DFT results

1. BaCaCdSb<sub>2</sub> (space group Cmc2<sub>1</sub>): r²SCAN+rVV10 shifted to the HSE06 gap long-wavelength refractive index 3.25, high-frequency dielectric constant 10.6, 589 nm refractive index 4.29, Δn(λ → ∞) 0.134, optical anisotropy Δn (589 nm) 0.464, photon energy hν at the 1 per micron onset of direct absorption 1.35 eV
2. ZnGa<sub>6</sub>Sn (space group P4/mmm): r²SCAN CIE 1976 lightness 97, a* (CIELAB colour) 0.00, CIELAB b* 0.00, C*<sub>ab</sub> 0.00
3. BaMgAlSi2 (space group I-4m2): r²SCAN enthalpy of formation -0.33 eV per atom
4. LiMgAsO<sub>4</sub> (space group Cmcm): r²SCAN calculated band gap 4.23 eV
5. K<sub>3</sub>NdBi<sub>2</sub>Se<sub>6</sub> (space group C2/m): r²SCAN+rVV10 number of electrons in occupied 3p states per K atom 6.0, mean energy of the filled potassium 3p states measured from the valence band edge -13.14 eV, number of electrons in occupied 5d states per Nd atom 1.8, number of electrons in occupied 6s states per Bi atom 2.0, mean energy of the filled bismuth 6s states measured from the valence band edge -9.68 eV, number of electrons in occupied 6p states per Bi atom 2.2
6. germanium difluoride (space group Pnma): r²SCAN+rVV10 hole eff. mass (b direction) 3.3 mₑ, effective hole mass parallel to a 4.9 mₑ, hole eff. mass (c direction) 9.9 mₑ
7. SrAu<sub>10</sub>Ga<sub>2</sub> (space group Fmmm): r²SCAN number of electrons in occupied 5d states per Au atom 9.7, normalized first moment of the occupied Au 5d projected density of states about E<sub>F</sub> -4.60 eV, number of electrons in occupied 4s states per Ga atom 1.2, normalized first moment of the occupied Ga 4s projected density of states about E<sub>F</sub> -7.53 eV, number of electrons in occupied 4p states per Ga atom 2.5, normalized first moment of the occupied Ga 4p projected density of states about E<sub>F</sub> -4.55 eV
8. CuAlTeSe (space group I212121): r²SCAN elastic tensor component C<sub>11</sub> 84.0 GPa, elastic tensor component C<sub>12</sub> 48.5 GPa, elastic tensor component C<sub>13</sub> 50.4 GPa, elastic tensor component C<sub>22</sub> 88.4 GPa, elastic tensor component C<sub>23</sub> 50.8 GPa, elastic tensor component C<sub>33</sub> 86.9 GPa
9. Y2RuCu3Ga4 (space group P-4m2): r²SCAN abs. cross section per particle volume (small sphere in water, 400–700 nm) 21 μm²/μm³, abs. cross section per particle volume (small sphere in water, 700–1350 nm) 4.7 μm²/μm³
10. FeRhPd<sub>2</sub>Pt<sub>2</sub> (space group Pmc2<sub>1</sub>): r²SCAN shear modulus 87.7 GPa, Young's modulus of elasticity 233 GPa, Poisson ratio 0.33, ρ<sub>calc</sub> 14.6 g/cm3, B 222 GPa, A<sub>U</sub> 0.63
11. ScMnCoSi2 (space group I-4m2): r²SCAN ρλ figure of merit along the worst transport axis 24.3 ×10⁻¹⁶ Ω m², transport spin polarisation 55 %
12. TiNbN<sub>2</sub> (space group P4/mmm): r²SCAN unscreened Drude plasma energy 9.16 eV, position of the lowest plasmon resonance 3.32 eV, width of the transparent window on the high-energy side of the plasmon 0.00 eV, −ε′/ε″ (633 nm) 4.9, α<sub>s</sub> (opaque sample) 14 %, fraction of daylight transmitted by a 10-nm-thick film 51 % [experiment: Ti0.5Nb0.5N (alloy, Fm-3m): plasma energy 8.67 eV (film, ellipsometry)]
13. Mg<sub>6</sub>ZnFeO<sub>8</sub> (space group P4/mmm): r²SCAN+U shifted to the HSE06 gap long-wavelength refractive index 1.82, high-frequency dielectric constant 3.30, 589 nm refractive index 1.85, Δn(λ → ∞) 0.022, optical anisotropy Δn (589 nm) 0.026, Abbe coefficient 41
14. Ca<sub>3</sub>Ta<sub>2</sub>O<sub>8</sub> (space group Cmce): r²SCAN elastic tensor component C<sub>11</sub> 148 GPa, elastic tensor component C<sub>12</sub> 64.8 GPa, elastic tensor component C<sub>13</sub> 48.6 GPa, elastic tensor component C<sub>22</sub> 151 GPa, elastic tensor component C<sub>23</sub> 56.8 GPa, elastic tensor component C<sub>33</sub> 142 GPa
15. ScZnInSn (space group Pmmm), 119Sn Mössbauer spectroscopy: r²SCAN Sn isomer shift relative to CaSnO<sub>3</sub> or SnO<sub>2</sub> 2.11 mm/s, quadrupole splitting ΔE<sub>Q</sub> of Sn -1.65 mm/s, V<sub>zz</sub> at the Sn nucleus 19.7 ×10²¹ V/m², tin electric field gradient (EFG) asymmetry parameter 0.19
16. NaYHgCl<sub>6</sub> (space group P-31c): r²SCAN+rVV10 number of electrons in occupied 4d states per Y atom 1.6, number of electrons in occupied 5d states per Hg atom 10, mean energy of the filled mercury 5d states measured from the valence band edge -4.91 eV, number of electrons in occupied 3p states per Cl atom 5.5, mean energy of the filled chlorine 3p states measured from the valence band edge -1.37 eV
17. Ba<sub>2</sub>MnPd<sub>3</sub>Sb<sub>4</sub> (space group P-4m2): r²SCAN+rVV10 mean atoms-in-molecules (AIM) basin volume for Ba 26.0 Å^3, mean atoms-in-molecules (AIM) basin volume for Mn 16.0 Å^3, mean atoms-in-molecules (AIM) basin volume for Pd 22.4 Å^3, mean atoms-in-molecules (AIM) basin volume for Sb 27.5 Å^3
18. La<sub>2</sub>Mn<sub>2</sub>C<sub>2</sub>N (space group C2/m): r²SCAN mean Mn spin moment together with the spin it induces in its surroundings 2.47 μB
19. hexagonal gadolinium(III) hydroxide: r²SCAN elastic tensor component C<sub>11</sub> 112 GPa, elastic tensor component C<sub>12</sub> 46.5 GPa, elastic tensor component C<sub>13</sub> 59.3 GPa, elastic tensor component C<sub>33</sub> 173 GPa, elastic tensor component C<sub>44</sub> 25.3 GPa
20. SrZn2In (space group Pmma): r²SCAN magnitude of C<sub>Q</sub>(In) 42.2 MHz, highest In NQR frequency 6.81 MHz
21. C<sub>12</sub>H<sub>8</sub>CuIN<sub>2</sub> (space group P-1): r²SCAN+rVV10 mean atoms-in-molecules (AIM) basin volume for N 13.7 Å^3, mean atoms-in-molecules (AIM) basin volume for H 6.9 Å^3, mean atoms-in-molecules (AIM) basin volume for Cu 15.5 Å^3, mean atoms-in-molecules (AIM) basin volume for C 10.2 Å^3, mean atoms-in-molecules (AIM) basin volume for I 49.3 Å^3
22. Zr<sub>3</sub>RuGa<sub>3</sub>Ge<sub>2</sub> (space group P-62m): r²SCAN number of electrons in occupied 4d states per Zr atom 3.1, normalized first moment of the occupied Zr 4d projected density of states about E<sub>F</sub> -2.68 eV, number of electrons in occupied 4d states per Ru atom 7.4, normalized first moment of the occupied Ru 4d projected density of states about E<sub>F</sub> -2.75 eV, number of electrons in occupied 4s states per Ga atom 1.0, normalized first moment of the occupied Ga 4s projected density of states about E<sub>F</sub> -7.67 eV
23. C6H6NO8PrS (space group P-1): r²SCAN+rVV10 first-neighbor distance r(Pr–O) 2.41 Å
24. Mg<sub>5</sub>Cu (space group P4/mmm): r²SCAN ρλ figure of merit along the worst transport axis 12.0 ×10⁻¹⁶ Ω m²
25. AgAuBr<sub>2</sub> (space group C2/m): r²SCAN+rVV10 distance to the convex hull 60 meV per atom, cohesion energy 2.72 eV per atom, ρ<sub>calc</sub> 7.14 g/cm3, SOC-corrected formation energy -0.217 eV per atom
26. yttrium niobate (space group I4<sub>1</sub>/amd): r²SCAN shifted to the HSE06 gap photon energy hν at the 1 per micron onset of direct absorption 6.08 eV, calculated absorption onset relative to the band gap 0.39 eV, photon energy hν at the 10 per micron onset of direct absorption 6.48 eV, direct absorption coefficient at 589 nm 0.00 per μm, ideal PCE at 0.5 μm absorber thickness (direct transitions only) 0.0 %
27. TiVSb (space group I4/mmm): r²SCAN density of electronic states at ε<sub>F</sub> 0.62 per eV per atom
28. C<sub>40</sub>H<sub>26</sub>K<sub>2</sub>O<sub>8</sub> (space group C2/c): r²SCAN+rVV10 first-neighbor distance r(H–C) 1.08 Å, first-neighbor distance r(H–O) 1.21 Å, first-neighbor distance r(C–O) 1.24 Å, d<sub>NN</sub>(C–C) 1.38 Å, first-neighbor distance r(K–O) 2.70 Å
29. NiAl3 (space group Cmcm): r²SCAN partial DOS of Ni 3d states at E<sub>F</sub> per eV and Ni atom 0.28, partial DOS of Al 3p states at E<sub>F</sub> per eV and Al atom 0.20
30. Cs2PbCu2Cl6 (space group C2/m): r²SCAN+rVV10 energy separation ΔE to the next valence band 0.01 eV
31. CsRb<sub>2</sub>I<sub>2</sub>Br (space group I4/mmm): r²SCAN+rVV10 shifted to the HSE06 gap photon energy hν at the 1 per micron onset of direct absorption 4.96 eV, calculated absorption onset relative to the band gap 0.04 eV, photon energy hν at the 10 per micron onset of direct absorption 5.75 eV, direct absorption coefficient at 589 nm 0.00 per μm, ideal PCE at 0.5 μm absorber thickness (direct transitions only) 0.0 %
32. Ca<sub>6</sub>AgIn (space group I4/mmm): r²SCAN V<sub>zz</sub> at the Ag nucleus 0.60 ×10²¹ V/m², silver electric field gradient (EFG) asymmetry parameter 0.00, V<sub>zz</sub> at the In nucleus 0.54 ×10²¹ V/m², indium electric field gradient (EFG) asymmetry parameter 0.00, magnitude of C<sub>Q</sub>(In) 10.0 MHz, highest In NQR frequency 1.67 MHz